C₂Cl₁₀O₂Pt₅ (space group P1̄, No. 2) by r2SCAN+D4 => computed band-gap energy 1.7 eV
CCaO₃ (space group P2₁3, No. 198) by DFT (r2SCAN) => D_calc 2.67 g/cm³, signed distance to the hull of all other phases (positive above) 57 meV atom⁻¹, cohesive energy of the solid 6.02 eV atom⁻¹ [measured: CCaO3 (R-3c): cohesive energy = 2849.3 kJ/mol, or 5.9062 eV per atom (298.15 K, enthalpy of atomisation at 298 K); CCaO3 (hexagonal): density = 2.71 g/cm³ (single crystal)]
ZrMn2Pt3Sb3 (space group Imm2) by DFT (r2SCAN) => D_calc 10.20 g/cm³, signed distance to the hull of all other phases (positive above) -12 meV atom⁻¹, cohesive energy of the solid 4.86 eV atom⁻¹, density of states at the Fermi level 0.18 per eV per atom
BClF₄O₂ (space group Cc, No. 9) by r2SCAN+rVV10 => formation energy -1.7 eV atom⁻¹
HfNbO₇Ta (space group P1, No. 1), spin-unpolarized by r2SCAN+rVV10 => D_calc 9.30 g/cm³, cohesive energy of the solid 7.44 eV atom⁻¹
Cr₂CuO₇ (space group Cmcm, No. 63) by r2SCAN+U => interstitial lithium storage capacity 94 mAh/g, average voltage V_ave on Li uptake 3.71 V
demicheleite-(Cl) (BiClS) by vdW-DF3-opt2 => magnetization M 0.0 μB/atom
AlKO₄Ti (space group R3, No. 146) by r2SCANh => magnetization M 0.0 μB/atom
ClF₂P (space group P2₁/c, No. 14) by r2SCAN+D4 => computed band-gap energy 5.2 eV
LiPS₄Zn (space group I4̄, No. 82) by r2SCAN+rVV10 => D_calc 2.63 g/cm³, signed distance to the hull of all other phases (positive above) -2 meV atom⁻¹, cohesive energy of the solid 3.52 eV atom⁻¹
YMnAl (space group Amm2) by DFT (r2SCAN) => average volume per atom 20 Å3/atom
CaNi₄Sc (space group F4̄3m, No. 216) by DFT (r2SCAN) => formation energy -0.3 eV atom⁻¹
Zr2Fe3Be (space group P63/mmc) by DFT (r2SCAN) => D_calc 7.03 g/cm³, signed distance to the hull of all other phases (positive above) 18 meV atom⁻¹, cohesive energy of the solid 5.05 eV atom⁻¹, density of states at the Fermi level 0.23 per eV per atom
BeH₃K (space group Pnma, No. 62) by r2SCAN+rVV10 => formation energy -0.3 eV atom⁻¹
Cs₂F₆InLi (space group P3̄m1, No. 164) by DFT (r2SCAN) => D_calc 4.53 g/cm³, cohesive energy of the solid 4.05 eV atom⁻¹
calcite-type BFeO₃ by r2SCAN+rVV10 => average volume per atom 9 Å3/atom [measured: volume = 8.95 Å³/atom (diffraction)]
AcBr₂H (space group P6₃/mmc, No. 194) by rev-vdW-DF2 => magnetization M 0.0 μB/atom
Cl₃I₃KTa (space group R3m, No. 160) by DD-r2SCANH with spin-orbit coupling => computed band-gap energy 2.5 eV
Ni₂YZn₇ (space group Cmmm, No. 65), spin-unpolarized by DFT (r2SCAN) => average volume per atom 15 Å3/atom
F₅NRb₂W (space group Cm, No. 8) by hybrid DFT (HSE06) => computed min. direct gap 4.82 eV
BiSbS3 (space group Pnma) by r2SCAN+D3 => magnetization M 0.0 μB/atom
Cs2MnF3 (space group C2/m) by r2SCAN+U => magnetization M 0.0 μB/atom
Ga₂LiMnO₅ (space group C2/m, No. 12) by r2SCAN+U => average volume per atom 10 Å3/atom
HMn₂O₄ (space group Pmc2₁, No. 26) by r2SCAN+U => bulk modulus K 112 GPa
CCo₃Li (space group Pm3̄m, No. 221) by DFT (r2SCAN) => D_calc 6.11 g/cm³, signed distance to the hull of all other phases (positive above) 180 meV atom⁻¹, cohesive energy of the solid 4.53 eV atom⁻¹, density of states at the Fermi level 0.32 per eV per atom
GdPt₅ (space group P6/mmm, No. 191) by DFT (r2SCAN) => formation energy -0.7 eV atom⁻¹
Cl₂Ni (space group I2₁2₁2₁, No. 24) by DFT (PBE) => magnetization M 0.0 μB/atom
MnV₃ (space group Pm3̄n, No. 223) by DFT (PBE) => computed band-gap energy 0.0 eV
FeLa₂O₆V (space group P1̄, No. 2) by r2SCAN+U => formation energy -3.0 eV atom⁻¹
Ni₉Sn (space group Cmmm, No. 65) by DFT (r2SCAN) => average volume per atom 11 Å3/atom
Lu₂O₃ (space group R3̄c, No. 167) by DFT (PBE) => magnetization M 0.0 μB/atom
BaTi2Sb2 (space group I4/mmm) by DFT (PBE) => D_calc 5.74 g/cm³, signed distance to the hull of all other phases (positive above) 93 meV atom⁻¹, cohesive energy of the solid 4.18 eV atom⁻¹, density of states at the Fermi level 1.17 per eV per atom